First-principles data

HSE06 hybrid DFT predicts that a 2D form of dibismuth tritelluride (R3̄m, rhombohedral) (1 monolayer) has a calculated Eg (direct) of 1.833 eV. When bulk Bi2Te3 (R-3m) is measured, the smallest direct gap is 0.18 eV. PBE0@PBE gives a 2D form of antimony(III) bromide (R3̄, rhombohedral) (1 monolayer) a calculated Eg (direct) of 4.702 eV. r2SCAN+D4 predicts that ZnTe (F-43m) has a calculated Eg (direct) of 1.854 eV. Experimentally, it has a band gap of 2.26 eV (bulk). PBEsol0 gives a 2D form of ScGe₂SbS₅ (P3m1, trigonal) (1 monolayer) a calculated Eg (direct) of 1.610 eV. PBE0+D3(BJ) predicts that the (101̄0) facet of 2H-indium monoarsenide (7.5 Å thick film) has a calculated Eg (direct) of 2.093 eV. Experimentally, InAs (wurtzite, P63mc) has a band gap of 0.44 eV (nanostructure, 300 K, polarized photocurrent spectroscopy). LAK predicts that the (110) facet of Cd₃SSe₂ (Cmc2₁, orthorhombic) (8.5 Å thick film) has a calculated Eg (direct) of 2.150 eV. HSEsol predicts that a slab cut parallel to the (112̄0) plane of CuLaO₂ (≈8 Å thick, La → Al substitution at the outermost La sites) has a calculated Eg (direct) of 3.532 eV. LDA (VWN) gives a 2D form of MoSSe (P3̄m1, trigonal) (2-layer) a calculated Eg (direct) of 1.619 eV. HSE06@PBE predicts that the (100) facet of LiCsTeO₄ (I4̄, tetragonal) (15.1 Å thick film) has a calculated Eg (direct) of 4.406 eV. HSE06 hybrid DFT gives the (010) facet of Mg₄Se₃Te (Cm, monoclinic) (10.7 Å thick film) a calculated Eg (direct) of 3.351 eV. revTPSS gives wurtzite aluminum monophosphide (P6₃mc, hexagonal) a calculated Eg (direct) of 2.635 eV. Measurements on AlP (F-43m) find a smallest direct gap of 3.62 eV (experimental value from Madelung's handbook). PBE0@PBE predicts that the (100) facet of GaInSTe (Pmn2₁, orthorhombic) (6.1 Å thick film) has a calculated Eg (direct) of 1.653 eV. DFT (PBEsol) predicts that the (010) facet of ZnCdSe₂ (Cm, monoclinic) (4.1 Å thick film) has a calculated Eg (direct) of 2.392 eV. Experiment gives bulk ZnCdSe2 (alloy, F-43m) a band gap of 2.1 eV (experimental value quoted from Adachi's 2009 compilation). PBE0@PBE gives a sheet of Bi4SSe3Te2 (C2/m) (1 layer) a calculated Eg (direct) of 2.168 eV. HSE06@PBE predicts that a 2D form of Sb₄SSe₂Te₃ (Cm, monoclinic) (2-layer) has a calculated Eg (direct) of 0.635 eV. DFT (PBEsol) predicts that the (11-20) surface of Zn2SeTe (P3m1) (4.1 Å film) has a calculated Eg (direct) of 2.729 eV. As measured, bulk ZnSe0.5Te0.5 (alloy, F-43m) has a band gap of 2.12 eV.